DFT results

- Sr₂Ca₂Mg₂P₂BiSb (space group #8): PET-OMAD-S (machine-learned potential) (remark: without LO-TO splitting) highest-frequency Γ mode without LO–TO splitting 310 cm-1
- Na3SeO4H (space group P-43m): DFT (LDA) (remark: without LO-TO splitting) highest-frequency Γ mode without LO–TO splitting 815 cm-1
- HfGe₂ (space group #63), ε_biax = -3% in the (010) plane: DFT-PBEsol (remark: without LO-TO splitting) highest-frequency Γ mode without LO–TO splitting 269 cm-1
- Ta4Nb2C3 (space group P3m1): DFT-PBEsol (remark: without LO-TO splitting) highest-frequency Γ mode without LO–TO splitting 662 cm-1
- Rb2Li2ThO4 (space group C2/m), +1.5% biaxial strain in the (010) plane: DFT (r2SCAN) (remark: without LO-TO splitting) highest-frequency Γ mode without LO–TO splitting 563 cm-1
- NaZnSeH (space group R-3m): DFT-PBEsol (remark: without LO-TO splitting) highest-frequency Γ mode without LO–TO splitting 1637 cm-1
- rutile IrO₂, ε_[100] = -2%, uniaxial: DFT (r2SCAN) (remark: without LO-TO splitting) highest-frequency Γ mode without LO–TO splitting 760 cm-1; vs lab value: unstrained IrO2 (rutile, P42/mnm): highest zone-centre phonon 752 cm⁻¹ (A1g, highest of Raman-active modes only, Raman scattering)
- Mg₂BrI₃ (space group #6), ε_[010] = +1.5%, uniaxial: rVV10 (remark: without LO-TO splitting) highest-frequency Γ mode without LO–TO splitting 255 cm-1
- MgNbVO₂F₈ (space group #8): HSE06+D3(BJ) (remark: without LO-TO splitting) highest-frequency Γ mode without LO–TO splitting 1177 cm-1
- Al2CTe (space group P-4m2): PET-OMAD-S (machine-learned potential) (remark: without LO-TO splitting) highest-frequency Γ mode without LO–TO splitting 632 cm-1
- Ga₄BAs₅ (space group #119), ε_[100] = -2%, uniaxial: CHGNet 0.3.0 (machine-learned potential) (remark: without LO-TO splitting) highest-frequency Γ mode without LO–TO splitting 526 cm-1
- GeS (space group #63): rVV10 (remark: without LO-TO splitting) highest-frequency Γ mode without LO–TO splitting 392 cm-1
- LaScPt2Zn (space group I-4m2), -3% biaxial strain in the (001) plane: hybrid DFT (HSE06) (remark: without LO-TO splitting) highest-frequency Γ mode without LO–TO splitting 261 cm-1
- Co5SbTe2 (space group I4/mmm): r²SCAN+rVV10 (remark: without LO-TO splitting) highest-frequency Γ mode without LO–TO splitting 294 cm-1
- Cu₂SiTe₃ (space group #44): DFT (r2SCAN) (remark: without LO-TO splitting) highest-frequency Γ mode without LO–TO splitting 349 cm-1
- MgZr3N (space group Pmmm), -2.4% biaxial strain in the (100) plane: PET-OMAD-S (machine-learned potential) (remark: without LO-TO splitting) highest-frequency Γ mode without LO–TO splitting 593 cm-1
- AlAs (space group #136): DFT (r2SCAN) (remark: without LO-TO splitting) highest-frequency Γ mode without LO–TO splitting 379 cm-1; vs lab value: AlAs (zinc blende, F-43m): highest zone-centre phonon 363 cm⁻¹ (Raman)
- OsOI₂ (space group #71): HSE06+D3(BJ) (remark: without LO-TO splitting) highest-frequency Γ mode without LO–TO splitting 828 cm-1
- In₂Ga₃As₂Sb₃ (space group #160): DFT-PBEsol (remark: without LO-TO splitting) highest-frequency Γ mode without LO–TO splitting 245 cm-1
- Ba₃SrAg₄Se₆ (space group #8), ε_biax = -0.5% in the (100) plane: DFT-PBEsol (remark: without LO-TO splitting) highest-frequency Γ mode without LO–TO splitting 176 cm-1
- Cs₂MoOBr₅ (space group #107), ε_biax = +3% in the (001) plane: CHGNet 0.3.0 (machine-learned potential) (remark: without LO-TO splitting) highest-frequency Γ mode without LO–TO splitting 809 cm-1
- BaZrO₃ (space group #167): rigid-ion Morse (force field) (remark: doubtful; without LO-TO splitting) highest-frequency Γ mode without LO–TO splitting 815 cm-1; vs lab value: BaZrO3 (cubic perovskite, Pm-3m): highest zone-centre phonon 516 cm⁻¹ (single crystal, infrared reflectivity with Kramers-Kronig analysis)
- YCd₂SbO₆ (space group #146), cell parameters taken from YCd₂BiO₆: SevenNet-0 (machine-learned potential) (remark: without LO-TO splitting) highest-frequency Γ mode without LO–TO splitting 595 cm-1
- PGaO₂S (space group #99): SevenNet-l3i5+D3(BJ) (machine-learned potential) (remark: without LO-TO splitting) highest-frequency Γ mode without LO–TO splitting 568 cm-1
- Ca10CuAg (space group I4/mmm), -1.2% biaxial strain in the (110) plane: DFT-PBEsol (remark: without LO-TO splitting) highest-frequency Γ mode without LO–TO splitting 190 cm-1
- Cu₂InGaO₄ (space group #51): DFT-PBEsol (remark: without LO-TO splitting) highest-frequency Γ mode without LO–TO splitting 723 cm-1
- Ga₃Al₂N₃P₂ (space group #160): PET-OMat-S (machine-learned potential) (remark: without LO-TO splitting) highest-frequency Γ mode without LO–TO splitting 691 cm-1
- Ta₄GaAlC₂ (space group #187): PET-OMat-S (machine-learned potential) (remark: without LO-TO splitting) highest-frequency Γ mode without LO–TO splitting 661 cm-1
- TiMnRhSn (space group #216), cell parameters taken from TiMnRhGe: DFT (r2SCAN) (remark: without LO-TO splitting) highest-frequency Γ mode without LO–TO splitting 306 cm-1
- BaLa₂Ag (space group #99): PET-MAD-S 1.6 (machine-learned potential) (remark: without LO-TO splitting) highest-frequency Γ mode without LO–TO splitting 100 cm-1
- Ga₂Al₂In₃P₇ (space group #44): SevenNet-0 (machine-learned potential) (remark: without LO-TO splitting) highest-frequency Γ mode without LO–TO splitting 388 cm-1
- Hf₂NbV₅S₁₂ (space group #1), ε_biax = +3.6% in the (001) plane, all other strains zero: hybrid DFT (HSE06) (remark: without LO-TO splitting) highest-frequency Γ mode without LO–TO splitting 416 cm-1